Compound	Space group	System	Method	Remark	Calculated E$_{gap}$ [eV]	experiment
SiMoN$_2$H$_4$	Amm2, No. 38	2D form, 1 layer	HSE06@PBE	-	3.07	-
In4Se3S	Pm	sheet, 2 layers	HSE06@PBE	-	1.80	-
MoSTe	R3m, No. 160	2D form, 1 layer	DFT (LDA)	-	1.12	-
A-type lutetium oxide	P-3m1, No. 164	-	HSE06@PBE	-	5.81	Lu2O3 (Ia-3): band gap 5.5 eV (optical edge)
SrAg2Sn2	I4/mmm	(100) surface, 9.2 Å film	vdW-DF2	-	0.00	-
3R-tantalum carbosulfide	-	-	DFT-PBE	-	0.00	-
Sc$_2$AlAs$_3$(0 0 1)	Immm, No. 71	5.7 Å film	DFT-PBE	-	0.00	-
MgCrO4	I41/amd	(110) surface, 9.4 Å film	DFT-r2SCAN	doubtful	2.01	-
Zr$_4$CuHg(1 0 1)	P4/mmm, No. 123	9.3 Å film	DFT-PBE	-	0.00	-
AlCu	R-3m, No. 166	-	DFT (LDA)	-	0.00	AlCu (body-centered orthorhombic): band gap 0 eV (metallic, no gap)
ordered Sn$_{0.125}$Si$_{0.375}$Ge$_{0.5}$	P-43m, No. 215	-	DFT-r2SCAN	-	0.43	-
Ni$_3$SnPbS$_2$	R-3m, No. 166	-	RPBE	-	0.00	-
Mg$_2$PtAg	P4/mmm, No. 123	-	PW91	-	0.00	-
InGaS$_3$	R3c, No. 161	-	HSE06@PBE	-	1.27	InGaS3 (P61): band gap 2.73 eV (imaging spectroscopic ellipsometry)
KYC$_4$(0 1 0)	C2/m, No. 12	7.7 Å film	DFT (LDA)	-	2.55	-
BAl2P2As	Imm2	-	DFT-r2SCAN	-	1.26	-
Mo$_4$GaS$_8$(0 0 1)	F-43m, No. 216	4.8 Å film	DFT (LDA)	-	0.00	-
SnSi2Ge3	Pmn21	-	DFT-r2SCAN	-	0.20	-
orthorhombic lanthanum scandate(0 0 1)	-	11.3 Å film	DFT-PBE	-	3.71	bulk LaScO3 (Pnma): band gap 6.0 eV (onset of optical conductivity)
ordered Sn$_{1.5}$Si$_{1.5}$N$_4$	Pm, No. 6	-	HSE06@PBE	-	2.83	-
tetragonal β-bismuth oxide(0 0 1)	-	5.5 Å film	r²SCAN+rVV10	-	2.80	Bi2O3 (P-421c): optical gap 2.27 eV (from a Tauc plot for an indirect gap, at an unstated temperature, by diffuse reflectance, on a powder)
Pt2Mo-type VNi$_2$(1 0 0)	Immm, No. 71	3.7 Å film	rev-vdW-DF2	-	0.00	-
Na$_3$AgO	Pm-3m, No. 221	-	DFT-PBEsol	-	0.29	-
Ta$_4$Si$_3$C	Pm-3m, No. 221	-	DFT-PBEsol	-	0.00	-